DFT results

BaSF (C2/m) by r2SCAN meta-GGA → volume per atom 22.8 Å3/atom [experiment: volume 22.68 Å³/atom (293 K, diffraction)]
CdAg₆(325̄1) surface (R3̄) by r2SCAN meta-GGA → surface energy per unit area 0.97 J m-2
AuPrTe₂ (Pbcm) by r²SCAN+rVV10 (remark: 4f levels left out) → calculated smallest direct band-gap energy E_g,dir 0.89 eV
NbCo₃Li₂O₈ (P6₃mc) by r²SCAN+U → calculated bandgap 2.27 eV
CaSeO3 (R-3), temperature: 300 by HSE06 hybrid DFT → HSE06 BTE lattice thermal conductivity κ_L in the best-conducting direction at 300 K 2.64 W/mK, orientation-averaged phonon thermal conductivity at 300 K excluding phonon-isotope scattering (BTE with the HSE06 hybrid functional) 2.36 W/mK, τ_4ph⁻¹/τ_tot⁻¹ for heat-carrying phonons at T = 300 K (HSE06, Boltzmann equation) 14.0 %, κ-weighted median phonon MFP (HSE06, BTE, 300 K) 27.3 nm, 300 K lattice thermal conductivity (LTC) along a from the Peierls–Boltzmann equation using HSE06 2.21 W/mK, bb component of the lattice thermal conductivity tensor at 300 K (BTE with HSE06 force constants) 2.21 W/mK
Cr₃AlMg₂S₈ (R3̄m) by r2SCAN meta-GGA → κ-weighted median phonon MFP (r2SCAN, BTE, 300 K) 140.7 nm, 4ph scattering rate Γ_4ph normalised by the total rate for heat-carrying modes at 300 K (BTE with r2SCAN force constants) 4.0 %, κ_L(isotopically pure)/κ_L(natural) − 1 (r2SCAN, 300 K) 1.62 %
cubic perovskite NbBaO₃ by r²SCAN with the coupling to phonons → r2SCAN Sommerfeld coefficient 3.53 mJ/(mol K²)
GaCo₃Zr₂(101̄1) surface (P6₃/mmc) by r2SCAN meta-GGA → surface energy per unit area 2.14 J m-2
NiNaIO₆ (P312) by r²SCAN+U → mass density 4.62 g/cc
InMg₂N (P6₃/mmc), temperature: 300, mass of: In, mass: 300.0 by Boltzmann equation in r²SCAN, with In's mass set to 300 → average phonon linewidth-to-frequency ratio at 300 K from the r2SCAN Boltzmann transport equation with the mass of one element modified 3.96 %, off-diagonal share of the phonon thermal conductivity at 300 K from r2SCAN Boltzmann transport with one atomic species assigned a different mass 0.72 %, four-phonon contribution to the total scattering rate of heat-carrying phonons at 300 K with one element's mass modified (BTE, r2SCAN) 11.9 %, Λ_50 at 300 K (phonon BTE, r2SCAN, mass of one element changed) 12.4 nm
Ag₂SrGeS₄ (I222) by r²SCAN+rVV10 → calculated bandgap 0.79 eV [experiment: Ag2SrGeS4 (tetragonal Ag2BaGeS4 type, I-42m): band gap 1.73 eV (powder, diffuse reflectance)]
β-copper tetraborate by r²SCAN+U → elastic shear modulus 144 GPa, Young's modulus 356 GPa
V₅S₄ (I4/m) by GGA-PBEsol → volume per atom 13.6 Å3/atom [experiment: volume 14.47 Å³/atom (diffraction)]
Hf₃CN₂ (Immm) by r2SCAN meta-GGA → volume per atom 11.9 Å3/atom
orthorhombic tungsten phosphide by Meep, on r²SCAN → WGP extinction ratio at 365 nm 34.5 dB, transmittance of the wire-grid polariser at a wavelength of 365 nm 64 %
Ti₅Se₈ (C2/m) by r²SCAN+rVV10 → bulk modulus B 63 GPa
yttrium gallium garnet (Y₃Ga₅O₁₂) by r2SCAN meta-GGA → mass density 5.79 g/cc, energy relative to the most stable decomposition products -49 meV per atom, cohesion energy 5.85 eV atom⁻¹ [experiment: density 5.794 g/cm³ (cubic)]
Na2Ca2Si5O13 (P-1) by r2SCAN meta-GGA → E_f -3.00 eV atom⁻¹
Mo₅Ge₃(110) surface (I4/mcm) by GGA-PBEsol → vacuum work function 4.73 eV
SrZrGeO5 (C2/c), window: 50 90 by HSE06 hybrid DFT → HSE06-calculated position of the strongest infrared absorption line in the range 50 to 90 cm⁻¹ 57 cm⁻¹, intensity of the strongest IR band between 50 and 90 cm⁻¹ (HSE06) 72 km/mol per formula unit, total IR intensity per unit volume between 50 and 90 cm⁻¹ (HSE06) 0.64 km/mol per Å³, HSE06 intensity of the strongest IR-active mode in the 50–90 cm⁻¹ region, normalized to the summed IR intensity of the entire spectrum 1 %, highest Γ-point phonon frequency without LO–TO splitting (HSE06) 865 cm⁻¹
TaNiO₃ (P1̄) by r²SCAN+U → mass density 8.73 g/cc, energy relative to the most stable decomposition products 306 meV per atom
Rb3FeO3 (C2/m) by r2SCAN meta-GGA → elastic shear modulus 16 GPa, Young's modulus 41 GPa
GaTiGe (Cmcm) by anisotropic Eliashberg theory in r²SCAN → anisotropic Eliashberg T_c (r2SCAN) 0.6 K
Ta3SiC (Cmcm) by r2SCAN meta-GGA → bulk modulus B 256 GPa